DFT results

With DFT (LDA), we obtain for the point defect V_Ga^{×} (site 2 of 6) in ordered In0.125Ga0.75Al0.125P (space group P1, triclinic) (32-atom supercell, elemental reference states) (remark: doubtful: it includes the strain energy of another functional's geometry) a ΔE_f of 2.96 eV.
With optPBE-vdW, we obtain for the point defect Pb_In (6-fold site) in orthorhombic barium indate (1 in every 8 substituted) (remark: doubtful) a net μ_spin per cell of 0.098 Bohr magnetons and a maximum local spin moment of 0.024 Bohr magnetons.
Calculations on a (010) slab of Mo6Ag intermetallic (space group Fmmm, orthorhombic) (10.9 Å thick layer) with AM05 yield a calculated energy band gap of 0.00 eV.
Calculations on a (101) slab of scheelite lanthanum niobate (9.7 Å thick layer) with hybrid DFT (HSE06) yield a conduction band minimum below the vacuum level of 0.90 eV.
With DFT (PBEsol), we obtain for InGa4Al (space group C2/m) an enthalpy of formation of 0.06 eV atom⁻¹.
As measured, MgMoO4 (C2/m) has a band gap of 4.97 eV (single crystal, optical absorption edge). With mBJ, we obtain for wolframite-type MgMoO4 (space group P2/c) a calculated widest band gap in the vicinity of the Fermi level of 3.378 eV and a calculated gap between the highest occupied and lowest unoccupied levels of 3.378 eV.
Calculations on the calcium chromium tantalum oxide Ca2CrTaO6 (space group C2/m, monoclinic) with PBEsol+SOC (remark: not the ground state) yield a maximum local spin moment of 2.679 Bohr magnetons and a maximum absolute local orbital moment of 0.048 Bohr magnetons.
Calculations on the point defect V_Sr^{×} in SrGeSe3 (space group C2/m, monoclinic) (30-atom supercell, elemental reference states) with DFT (LDA) (remark: doubtful: it includes the strain energy of another functional's geometry) yield a ΔE_f of 5.88 eV.
With DFT (PBEsol), we obtain for a neutral Sb vacancy (next to 1 Ga and 3 In) in In4GaAl3Sb8 (space group R3m) (32-atom cell) a calculated gap between the highest occupied and lowest unoccupied levels of 0.000 eV.
With WC, we obtain for the iron nickel arsenide FeNi5As (space group P4/mmm, tetragonal) a mean density of states in a window of roughly ±0.4 eV centred on E_F of 0.652 states/eV per atom, a spin polarization around the Fermi energy of -34.85 % and a maximum local spin moment of 3.021 Bohr magnetons.
With HSE06+D3(BJ), we obtain for a sheet of Ta2W3S8Se2 (space group Cm) (1 layer) an ionization energy of 6.04 eV.
With DFT (r2SCAN), we obtain for CdC4N2H4Cl2 (space group C2/m, monoclinic) a calculated widest band gap in the vicinity of the Fermi level of 2.889 eV and a calculated gap between the highest occupied and lowest unoccupied levels of 2.889 eV.
With SOGGA, we obtain for the (11-20) surface of BaPd2Ga (space group R-3m) (13.1 Å film) a mean density of states in a window of roughly ±0.2 eV centred on E_F of 0.559 states/eV per atom.
With vdW-DF-cx, we obtain for the point defect Te_Sb^{×} (site 2 of 3) in ScSbSeTe2 (space group P1, triclinic) (30-atom supercell) a calculated widest band gap in the vicinity of the Fermi level of 0.464 eV and a calculated gap between the highest occupied and lowest unoccupied levels of 0.000 eV.
With HISS, we obtain for a (11-20) slab of NiCu2Al intermetallic (space group R3m, rhombohedral) (5.2 Å thick layer) (remark: doubtful: it includes the strain energy of another functional's geometry) a surface energy of 1.57 J m-2.
Measurements on ZrMnP (Pnma) find a saturation moment per atom of 0.6 μB (orthorhombic TiNiSi-type, 2 K, magnetometry). Calculations on the zirconium manganese phosphide ZrMnP (space group Pnma, orthorhombic) with DFT (PBEsol) yield a magnetization M of 0.62 μ_B/atom.
With HSEsol, we obtain for a (100) film of LaPtAuAl2 intermetallic (≈9-Å-thick layer with the outermost Al substituted by Cd, indices in the ordered crystal's lattice basis) a workfunction of 3.90 eV.
With DFT (PBEsol), we obtain for the point defect Co_Ir in IrSn intermetallic (space group P-3m1, trigonal) (1 in every 18 substituted) a mean density of states in a window of roughly ±0.4 eV centred on E_F of 0.487 states/eV per atom.
Calculations on Sb substituting for Ti (site 1 of 2) in Cu2Ti3O8 (space group C2/m) (1 in 6) with PBEsol+DMFT (remark: not the ground state; doubtful: the run may have ended in a false, metastable or unconverged electronic or spin state) yield a maximum dynamically screened moment of a d shell in the paramagnetic state of 0.945 Bohr magnetons and a max. d-shell μ_inst of 0.989 Bohr magnetons.
With DFT (r2SCAN), we obtain for the point defect Fe_Cu in Ru2NiCu intermetallic (space group P4/mmm, tetragonal) (1 in every 9 substituted) a mean density of states in a window of roughly ±0.4 eV centred on E_F of 1.157 states/eV per atom, a spin polarization around the Fermi energy of 3.84 % and a maximum local spin moment of 2.894 Bohr magnetons.
Calculations on a (100) slab of iridium tetrafluoride (IrF4) (space group Fdd2, orthorhombic) (11.7 Å thick layer) with HISS (remark: doubtful: it includes the strain energy of another functional's geometry) yield a surface energy of 0.88 J m-2.
Calculations on a (11-20) slab of CsLaSTe (space group R3m, rhombohedral) (11.2 Å thick layer) with hybrid DFT (HSE06) yield an ionization energy of 4.36 eV.
With DFT (PBEsol), we obtain for the point defect Pt_Ir in SrIrZn2 intermetallic (space group R3m, rhombohedral) (1 in every 8 substituted) an a-axis length of 4.340 Å, a lattice constant c of 15.90 Å, an average distance from the dopant site to its 6 nearest neighbors of 2.584 Å and a relative change in volume per atom of 0.330 %.
Calculations on a (001) slab of ScTi3 intermetallic (space group Pmmn, orthorhombic) (5.2 Å thick layer) with DFT (LDA) (remark: doubtful: it includes the strain energy of another functional's geometry) yield a surface energy of 1.78 J m-2.